Calculated properties

The (0001) facet of Rh3Ru4 in P63/m (film 10.7 angstroms in thickness) was studied in HSE12, where its calculated band gap equals 0.0 eV.

Within HLE17, RbCsBr2F2 in Cmcm is found to have a calculated band gap of 2.9 eV.

Within HSE06+D3, Zr2N2AtI in C2/c is found to have a calculated band gap of 1.9 eV.

Within HSE06 hybrid DFT, the (10-10) facet of SnPd2Y in P63/mmc (film 11.8 angstroms in thickness) is found to have a calculated band gap of 0.0 eV. In experiments on bulk SnPd2Y (phase not stated), the band gap is 0 eV (a metal, no gap).

Within HISS, a sheet of Ta2CSb2 in R-3m (3 layers) is found to have a calculated band gap of 0.0 eV.

Within HSE06 hybrid DFT, the (11-20) facet of Zn4RhIrSi2 in P-6m2 (film 6.0 angstroms in thickness) is found to have a calculated band gap of 0.0 eV.

The (100) facet of RhCaGeSi2 in I4mm (film 4.2 angstroms in thickness) was studied in r2SCAN meta-GGA, where its calculated band gap equals 0.0 eV.

The (110) facet of MnCrVTi in F-43m (film 8.2 angstroms in thickness) was studied in GGA-PBEsol, where its calculated band gap equals 0.0 eV.

A (10-10) film of Zr6PdSe2 (about 13 Å thick (on the ordered crystal's own axes), with Hf for the outermost Zr) was studied in HISS, where its calculated band gap equals 0.0 eV.

Within HISS, the (010) facet of AlGa2Sr in Pnma (film 10.4 angstroms in thickness) is found to have a calculated band gap of 0.0 eV.

ZrHfBa2F12 in C222 was studied in GW (G₀W₀@r²SCAN), where its calculated band gap equals 10.6 eV.

Within GGA-PBEsol, MnIn2AlZn2S8 in C2/m is found to have a calculated band gap of 0.0 eV.

Within rev-vdW-DF2, ZrTeSe4 in C2/m is found to have a calculated band gap of 0.6 eV.

The (110) facet of RhRuHf2 in Fm-3m (film 4.6 angstroms in thickness) was studied in HSE06 hybrid DFT, where its calculated band gap equals 0.0 eV.

Within LDA (VWN), a (010)-cut slab of CrMo (thickness ≈ 11 Å, indexed as {110} in the underlying cubic cell, V substituted for the outermost Cr) is found to have a calculated band gap of 0.0 eV.

The (100) facet of ordered Pt2Ge0.2Si0.8 in C2/m (film 10.2 angstroms in thickness) was studied in HSE06 hybrid DFT, where its calculated band gap equals 0.0 eV.

The (100) facet of AgAu2Mg2 in P4/mbm (film 11.2 angstroms in thickness) was studied in HISS, where its calculated band gap equals 0.0 eV.

Within r²SCAN+rVV10, MnY2AsO8 in I-4m2 is found to have a calculated band gap of 1.6 eV.

Within HSE06 hybrid DFT, Mg3BeC2 in Pn-3m is found to have a calculated band gap of 1.4 eV.

The (100) surface of LaIr2Ge2 in P4/nmm (8.5 Å film) was studied in HSE06 hybrid DFT, where its calculated band gap equals 0.0 eV. When bulk LaIr2Ge2 (P4/nmm) is measured, the band gap is 0 eV (a metal, no gap).

The (101) facet of Zn2AgY3 in P4/mmm (film 10.1 angstroms in thickness) was studied in HISS, where its calculated band gap equals 0.0 eV.

ZnCd5S4TeSe in Pm was studied in HSE06 hybrid DFT, where its calculated band gap equals 1.3 eV.

Within HISS, the (10-10) facet of SnCu3 in P63/mmc (film 4.8 angstroms in thickness) is found to have a calculated band gap of 0.0 eV. Experiment gives bulk SnCu3 (phase not stated) a band gap of 0 eV (a metal, no gap).

YLiPo2 in R-3m was studied in HSE06 hybrid DFT, where its calculated band gap equals 1.3 eV.